Experimentally, CdS (P63mc) at ambient pressure has a static permittivity of 9.53 (single crystal, SAW substrate).
Task: estimate the DFT-PBE result for zinc-blende CdS (F-43m) (at 3 GPa) (remark: doubtful).
Answer: low-frequency dielectric constant 9

Q: What does EAM (force field) give for Al3Cu4 (C2/m, #12)?
A: The atomic volume is 13 Å³ per atom.

Task: estimate the DFT-PBEsol result for CHfN2Zr2 (I4/mmm, #139).
Answer: in-plane ρλ product 8.966 10⁻¹⁶ Ω m², ρ_0λ along c 12.66 10⁻¹⁶ Ω m², ν (Hill average) 0.222, aggregate compressional wave velocity V_P 7.378 km s⁻¹, polycrystalline shear wave velocity 4.412 km s⁻¹ and Debye temperature from elastic wave velocities 635.7 K

Q: What does DFT (LDA) give for SSe2TeZn4 (Cm, #8)?
A: The electron effective mass m* is 0.10 m_0.

Q: What does vdW-DF2 give for Li2PdAl (F-43m)?
A: The frequency of the lowest Γ-point optical mode (negative values denote imaginary frequencies) is 154.8 cm⁻¹.

Experimentally, NaPb (I41/acd) has a volume of 31.04 Å³/atom (diffraction).
Task: estimate the DFT-r2SCAN result for NaPb (P4/mmm, #123).
Answer: atomic volume 28 Å³ per atom

Q: What does DFT-PBEsol give for Ge3Sn (P-4m2, #115)?
A: The atomic volume is 26 Å³ per atom.

Experimentally, unstrained PtSe2 (P-3m1) has a volume of 20.18 Å³/atom (diffraction).
Q: What does DFT (LDA) give for CdI2-type PtSe2 (under uniaxial strain of +2% in the [0001] direction)?
A: The atomic volume is 19 Å³ per atom.